Calculated properties

DFT-r2SCAN run on monoclinic Ag₈Sc₃ (C2/m, monoclinic) finished: calculated band gap = 0.00 eV
DFT-HSE06 run on hexagonal CFO₃Tl₃ (P6₃/m, hexagonal) finished: calculated band gap = 3.57 eV
DFT-HSE06 run on triclinic C₁₁H₆O₄ (P-1, triclinic) finished: calculated band gap = 3.84 eV
GW (G₀W₀@r2SCAN) run on SrTaF7 (P21/m) finished: calculated band gap = 10.09 eV
DFT-HSE06 run on monoclinic Mg₃P₄Ru₅ (Pm, monoclinic) finished: calculated band gap = 0.00 eV
DFT-HSE06 run on YMgScS4 (Imma) finished: calculated band gap = 2.68 eV
r2SCAN+rVV10 run on rhombohedral Li₄NpPa₃Te₈ (R-3m, rhombohedral) finished: calculated band gap = 0.11 eV
DFT-HSE06 run on cubic F₃FrZn (Pm-3m, cubic) finished: calculated band gap = 5.50 eV
DFT-r2SCAN run on tetragonal B₈Rh₁₈Zn₁₁ (P4/mbm, tetragonal) finished: calculated band gap = 0.00 eV
DFT-r2SCAN run on hexagonal ErMn₆Sn₆ (P6/mmm, hexagonal) (remark: 4f levels left out) finished: calculated band gap = 0.00 eV; vs measured: band gap = 0 eV (metallic, no gap)
DFT-HSE06 run on Ba7Cl2F12 (P-6) finished: calculated band gap = 7.60 eV
DFT-HSE06 run on orthorhombic FrO₆SbTe (Imma, orthorhombic) finished: calculated band gap = 2.48 eV
DFT-HSE06 run on rhombohedral AgAt₅Na₄ (R-3m, rhombohedral) finished: calculated band gap = 2.58 eV
GW (G₀W₀@r2SCAN) run on cubic Al₆O₁₂SSr₄ (I-43m, cubic) finished: calculated band gap = 5.72 eV
DFT-HSE06 run on tetragonal AsLuPd₅ (P4/mmm, tetragonal) finished: calculated band gap = 0.00 eV
r2SCAN+rVV10 run on rhombohedral CeLa₃Rb₄Se₈ (R-3m, rhombohedral) finished: calculated band gap = 1.05 eV
DFT-HSE06 run on orthorhombic AmO₇RaTa₂ (Immm, orthorhombic) finished: calculated band gap = 0.00 eV
r2SCAN+U+rVV10 run on trigonal I₆MnSn₂ (P-31m, trigonal) finished: calculated band gap = 2.30 eV
DFT-HSE06 run on SrPdF4 (Fddd) finished: calculated band gap = 3.34 eV
r2SCAN+U run on triclinic K₂Np₃O₁₄Se₂ (P-1, triclinic) finished: calculated band gap = 1.78 eV
DFT-r2SCAN run on monoclinic IrLi₂Na₂O₄ (C2/m, monoclinic) finished: calculated band gap = 0.17 eV
DFT-r2SCAN run on tetragonal CoMoRu₂ (P4/mmm, tetragonal) finished: calculated band gap = 0.00 eV
DFT-HSE06 run on KLi3Mn4F12 (Im-3) finished: calculated band gap = 5.44 eV
DFT-r2SCAN run on orthorhombic CaGaLuO₄ (Pnma, orthorhombic) finished: calculated band gap = 3.96 eV